crystal	symmetry	case	functional	remark	result	observed
Ca3LaFe4C4	I4mm	-	DFT-LDA	-	theoretical band gap Eg 0.00 eV	-
BiSeBr	P21/m	[010]–[100] shear strain: +2.25%	HSE06+D3	-	lowest q = 0 optical phonon frequency ν_opt (minus sign if imaginary) 31.61 cm-1	-
ordered In0.5Al0.5P	P3m1	(0001) biaxial strain, ε = +3%	r2SCAN meta-GGA	without LO-TO splitting	maximum zone-center phonon frequency (no LO-TO splitting) 408 cm-1	-
ZrSc2Pt3Pd3In3	Imm2	-2% biaxial strain in the (100) plane	PET-MAD-S 1.6 (machine-learned potential)	-	cell volume per atom 17.2 Å³/atom	-
BaZnIn3	I4mm	-	DFT-LDA	-	DOS near EF (about ±0.2 eV) 0.352 states/eV per atom	-
Au2ZnSiSe2S2	C2	on the lattice of Ag2ZnSiSe2S2	DFT (PBEsol)	doubtful	theoretical band gap Eg 0.81 eV	-
V2MoCr	Cmmm	-	DFT (PBEsol)	-	cell volume per atom 13.0 Å³/atom	-
ordered Hf0.75Zr0.25N	Cmmm	-	MACE-MPA-0 (machine-learned potential)	-	cell volume per atom 11.8 Å³/atom	-
BaPtSnSi2	I4mm	-	r2SCAN meta-GGA	-	formation energy per atom -0.63 eV/atom	-
LiO	C2/m	-	HSE06 hybrid DFT	-	theoretical band gap Eg 4.87 eV	LiO (P63/mmc): optical gap 3.0 eV (powder, 295 K, UV/Vis diffuse reflectance)
TiMoCN	P31m	-	PBEsol+DMFT	-	theoretical band gap Eg 0.00 eV	-
Sr2RuGa	R3m	at 1.5 GPa	HSEsol	-	DOS near EF (about ±0.2 eV) 0.658 states/eV per atom; mean Fermi speed 4.565 10⁵ m/s	-